{"formula": "W2Co3Ag3", "sg": "Amm2", "case": "at 7.5 GPa", "xc": "DFT (r2SCAN)", "lattice constant a [Å]": 4.307, "lattice constant b [Å]": 5.310, "lattice constant c [Å]": 9.681, "density [g/cm³]": 13.02, "mean distance to the nearest neighbour [Å]": 2.463, "shortest distance from Co to its first shell of neighbours [Å]": 2.293}
{"formula": "cubic Li2MoSe4", "sg": "Fd-3m", "xc": "hybrid DFT (HSE06)", "theoretical band gap [eV]": 1.02}
{"formula": "orthorhombic La2Ru3Pd4", "sg": "Fmmm", "xc": "DFT (PBEsol)", "density of states within about 0.2 eV of the Fermi level [states/eV per atom]": 0.793}
{"formula": "triclinic Ta2Al2O2BrCl7", "sg": "P1", "case": "constrained to the Ta2Ga2O2BrCl7 lattice", "xc": "r2SCAN+rVV10", "mean distance to the nearest neighbour [Å]": 2.266, "mean distance from the Al site to its first shell of neighbours [Å]": 2.997}
{"formula": "triclinic C6F8O4", "sg": "P-1", "case": "pressurized to 3 GPa", "xc": "HSE06+D3(BJ)", "lowest optical phonon at the zone centre (negative if imaginary) [cm⁻¹]": 64.45}
{"formula": "monoclinic WSn3S4Se4", "sg": "Pm", "xc": "hybrid DFT (HSE06)", "theoretical band gap [eV]": 0.00}
{"formula": "InAl5P6", "sg": "C222", "case": "-2.25% biaxial strain in the (001) plane", "xc": "DFT (r2SCAN)", "lattice constant a [Å]": 5.412, "lattice constant b [Å]": 16.25, "lattice constant c [Å]": 5.662, "density [g/cm³]": 2.906, "mean distance to the nearest neighbour [Å]": 2.365, "shortest distance from P to its first shell of neighbours [Å]": 2.347}
{"formula": "cubic BaCaSc4O8", "sg": "F-43m", "xc": "G0W0+BSE", "binding energy of the lowest direct exciton [eV]": 0.986, "energy of the lowest bright exciton [eV]": 5.419, "refractive index at 589 nm with excitons": 1.971}
{"formula": "BiSe2", "sg": "C2/m", "case": "+1.5% biaxial strain in the (001) plane", "xc": "r2SCAN+D3(BJ)", "volume [Å³ per atom]": 28.4}
{"formula": "GeSb2Te4", "case": "free-standing 2D crystal, uniaxial strain εxx = +2%, x ∥ shortest lattice vector", "xc": "DFT (PBEsol)", "remark": "doubtful", "electron affinity [eV]": 4.87}
{"formula": "hexagonal MgTiTe2", "sg": "P6_3/mmc", "case": "constrained to the MgZrTe2 lattice", "xc": "AM05", "theoretical band gap [eV]": 0.00}
{"formula": "B11 TiCu", "case": "[001], [100] shear strain component = +2.25%", "xc": "hybrid DFT (HSE06)", "theoretical band gap [eV]": 0.00}
{"formula": "orthorhombic C3H20N4O10", "sg": "Fmm2", "xc": "PET-OMat-S+D3(BJ) (machine-learned potential)", "volume [Å³ per atom]": 8.0, "expt.": "volume = 8.10 Å³/atom (diffraction)"}
{"formula": "orthorhombic Y2Fe2In", "sg": "Cmmm", "case": "under biaxial strain of +1.6% in the (010) plane", "xc": "r2SCAN+rVV10", "density of states within about 0.2 eV of the Fermi level [states/eV per atom]": 0.785, "energy relative to the unstrained cell [meV/atom]": 4.714, "mean in-plane stress, positive in tension [GPa]": 2.294}
{"formula": "tetragonal CaLiSb2", "sg": "I4/mmm", "xc": "optB88-vdW", "density of states within about 0.2 eV of the Fermi level [states/eV per atom]": 0.529}
{"formula": "Zr5Ta", "sg": "P-62m", "xc": "SevenNet-0 (machine-learned potential)", "shear modulus (Hill average) [GPa]": 9.30, "Young's modulus (Hill average) [GPa]": 27.09, "elastic constant C11 [GPa]": 114.0, "elastic constant C12 [GPa]": 95.16, "elastic constant C13 [GPa]": 102.0, "elastic constant C33 [GPa]": 111.4}
{"formula": "hexagonal Be2Hf", "sg": "P6/mmm", "xc": "DFT (PBEsol)", "theoretical band gap [eV]": 0.00}
{"formula": "rhombohedral Ag2SnWO6", "sg": "R3", "xc": "CHGNet 0.3.0+D3(BJ) (machine-learned potential)", "elastic constant C11 [GPa]": 146.7, "elastic constant C12 [GPa]": 95.43, "elastic constant C13 [GPa]": 54.05, "elastic constant C33 [GPa]": 65.66, "elastic constant C44 [GPa]": -1.00}
{"formula": "La4HF3Cl8", "sg": "Imm2", "case": "at 1.5 GPa", "xc": "HSE06+D3", "longest distance from H to its first shell of neighbours [Å]": 2.372, "change in volume [%]": -6.400}
{"formula": "CdCl2-type CoCl2", "sg": "R-3m", "xc": "r2SCAN+SOC", "magnetic moment [μB per atom]": 1.00}
{"formula": "monoclinic In2Al4PSb5", "sg": "Cm", "case": "-3.6% biaxial strain parallel to (001), zero out-of-plane strain", "xc": "hybrid DFT (HSE06)", "mean distance to the nearest neighbour [Å]": 2.539, "shortest distance from P to its first shell of neighbours [Å]": 2.334, "longest distance from P to its first shell of neighbours [Å]": 2.540}
{"formula": "tetragonal Ca2ScSbO6", "sg": "P4/mmm", "xc": "DFT (PBEsol)", "remark": "doubtful: two programs disagree under PBEsol", "hole mass (harmonic mean over directions) [m_e]": 0.751}
{"formula": "cubic Rh7Cd", "sg": "Fm-3m", "xc": "PET-OMat-S (machine-learned potential)", "longitudinal speed of sound in a polycrystal [km/s]": 5.502, "transverse speed of sound in a polycrystal [km/s]": 3.059, "elastic Debye temperature [K]": 414.3}
{"formula": "monoclinic InTaP2O8", "sg": "C2/m", "xc": "DFT (r2SCAN)", "volume [Å³ per atom]": 15.7}